Simulation summary

Within DFT-PBEsol, the (110) facet of SrCaPBr [P4/mmm, tetragonal] (12.3 Å thick layer) is found to have an ionization potential (IP) of 3.32 eV.

Within PBE0@PBE, NaLiTaNbS6 [R3] is found to have a calculated band gap Eg of 2.50 eV.

Sr3HfTaNbO9 [Amm2, orthorhombic] was studied in rSCAN (remark: doubtful: it includes the strain energy of another functional's geometry), where its enthalpy of formation equals -3.31 eV/atom.

Ti_Sr[0] (site 1 of 2) in BaSr2Ti2SnO9 [P3m1, trigonal] (30-atom cell, chemical potentials of the pure elements) was studied in SCAN (remark: doubtful: it includes the strain energy of another functional's geometry), where its formation energy equals 3.19 eV.

Within HSE06@PBE, Sb_P in a sheet of P (doped with 5.56% antimony) (remark: doubtful) is found to have an ionization potential (IP) of 6.54 eV.

The (010) facet of HfTiSe4 [P21/m, monoclinic] (7.7 Å thick layer) was studied in RPBE, where its calculated band gap Eg equals 0.83 eV.

Within DFT-PBE, Ag_Cu in AlCu [R-3m, rhombohedral] (substitution level 1/16) is found to have a DOS within ~0.4 eV of EF of 0.306 states/eV per atom.

The (001) facet of Ti3CN2 [I4/mmm, tetragonal] (12.7 Å thick layer) was studied in DFT (r2SCAN), where its calculated band gap Eg equals 0.00 eV.

The (110) surface of zinc-blende ZnS [F-43m] (9.5 Å film) was studied in DFT (r2SCAN), where its ionization potential (IP) equals 6.28 eV. In the lab, it shows an ionisation energy of 7.5 eV ((110) face, photoemission).

The (11-20) surface of LiGaGe [P63mc] (8.4 Å film) was studied in DFT (LDA) (remark: doubtful: it includes the strain energy of another functional's geometry), where its surface energy per unit area equals 0.90 J/m².

PdNi7Ge4Si4 [Pm, monoclinic] was studied in PET-OMat-S (machine-learned potential), where its enthalpy of formation equals -0.38 eV/atom.

Pb_Al (site 2 of 3) in InAl5As6 [P-3m1, trigonal] (doped with 20% lead) was studied in MS2, where its DOS within ~0.4 eV of EF equals 0.322 states/eV per atom.

The (100) facet of rutile SnO2 [P42/mnm, tetragonal] (9.7 Å thick layer) was studied in DFT (r2SCAN), where its avg. NN distance rNN equals 2.033 Å, its film thickness measured between the outermost atomic centers equals 9.284 Å and its shortest nearest-neighbor distance equals 2.004 Å.

Within DFT (r2SCAN), the (101) facet of γ-TiAl [P4/mmm, tetragonal] (6.9 Å thick layer) is found to have a surface energy per unit area of 1.86 J/m².

Within r2SCAN+D3(BJ), an isolated sheet of HfTaSSe3 [Cm, monoclinic] (2 monolayers) (remark: doubtful) is found to have a workfunction of 5.03 eV.

Within DFT-PBEsol, V_O[0] in FeAl2O4 spinel (28 atoms/cell) (remark: doubtful) is found to have a DOS within ~0.4 eV of EF of 0.411 states/eV per atom and a spin polarization around the Fermi energy of -0.18 %.

Within DFT-PBEsol, the (010) facet of MnP-type PdGe (3.6 Å thick layer) is found to have a DOS within ~0.4 eV of EF of 0.557 states/eV per atom.

The (010) facet of PtPd2Ni3Si3 [Amm2, orthorhombic] (15.9 Å thick layer) was studied in DFT (r2SCAN) (remark: doubtful: it includes the strain energy of another functional's geometry), where its surface energy per unit area equals 1.82 J/m².

Within r2SCAN+rVV10, an isolated sheet of WMoS4 [Pmmn, orthorhombic] (2 monolayers) is found to have an ionization potential (IP) of 5.60 eV.

Within WC, Si_Sb in a sheet of BiSbTe3 (14.3% Si-doped, at an in-plane biaxial strain of +0.8%) (remark: doubtful) is found to have a total magnetic moment per cell of 0.490 μB and a largest atomic spin magnetic moment of 0.078 μB.

Within DFT (r2SCAN), V_N[0] in AlN [R-3m, rhombohedral] (biaxial ε∥ = +0.8% on (111), 32 atoms/cell) is found to have a total magnetic moment per cell of 1 μB and a largest atomic spin magnetic moment of 0.034 μB.

Within DFT-PBEsol, Ni3Te4 [C2/m, monoclinic] is found to have a mean Ni–neighbor distance (7 nearest neighbors) of 2.612 Å.

N substituting for S (6-fold site) in CsFeS2 [Imm2] (1 in 16) was studied in DFT-PBE, where its substitutional energy equals 1.89 eV.

Within DFT-PBEsol, O substituting for N (site 3 of 4) in Ge3N4 [P31c] (1 in 16) is found to have a calculated largest eigenvalue gap in the neighborhood of the Fermi level of 1.593 eV and a calculated energy separation between the highest filled and lowest empty states of 0.000 eV.